Cr6O (P-31m, no. 162) was studied in PET-OMAD-S (machine-learned potential), where its volume equals 10.6 Å³ per atom.
Within BEEF-vdW, In2Ga3As5 (I-4m2, no. 119) is found to have a volume of 26.5 Å³ per atom.
Within PBEsol, CoCuSn4 (P4/mmm) is found to have a volume of 20.3 Å³ per atom.
Within LDA, PbSnS2 (R-3m) (remark: doubtful: it includes the strain energy of another functional's geometry) is found to have a formation energy of -0.57 eV per atom.
Within HSE06, Sc6InN7 (Immm, no. 71) is found to have a volume of 11.5 Å³ per atom.
Within HSE06, RuIrNiAl3 (P3m1, no. 156) (on the lattice of RuCoNiAl3) is found to have a density of states within about 0.2 eV of the Fermi level of 0.275 states/eV per atom.
RbOsF6 (R-3m, no. 166) was studied in SevenNet-l3i5 (machine-learned potential), where its lowest optical phonon at the zone centre (negative if imaginary) equals -25.34 cm⁻¹.
fluorite-type PtAl2 was studied in LDA (remark: without LO-TO splitting), where its highest zone-center phonon equals 303 cm⁻¹.
Mg3CdHg2S6 (C2/m) was studied in LDA, where its calculated smallest direct gap equals 1.569 eV.
Within r2SCAN, thortveitite (Sc2Si2O7) (C2/m, no. 12) (+2.4% biaxial strain in the (001) plane) is found to have a lattice constant a of 6.670 Å, a lattice constant b of 8.703 Å, a lattice constant c of 4.592 Å, a density of 3.308 g/cm³, a mean distance to the nearest neighbour of 1.716 Å and a shortest distance from O to its first shell of neighbours of 1.619 Å. When Sc2Si2O7 (C2/m) is measured, a = 6.503, b = 8.498, c = 4.682 Å (structure refinement, on the paper's own axes). When unstrained Sc2Si2O7 (thortveitite, C2/m) is measured, the density is 3.3 g/cm³.
Within PBEsol, Ti6CuSn2 (P-62m, no. 189) is found to have a formation energy of -0.26 eV per atom.
Within PET-OMat-S (machine-learned potential), MgScCu4 (F-43m, no. 216) is found to have a formation energy of -0.23 eV per atom.
MgHgCd2Te4 (Cm, no. 8) was studied in HSE06, where its highest zone-centre vibration of the computed cell equals 249.0 cm⁻¹.
zinc-blende MgSe (F-43m) (-1.5% biaxial strain in the (001) plane) was studied in PBEsol, where its volume equals 25.9 Å³ per atom.
Na2MnSnCl6 (R3, no. 146) was studied in HISS (remark: without LO-TO splitting), where its highest zone-center phonon equals 253 cm⁻¹.
Sb3AlNAs3 (Cm, no. 8) (+3% biaxial strain in the (001) plane) was studied in SOGGA (remark: without LO-TO splitting), where its highest zone-center phonon equals 659 cm⁻¹.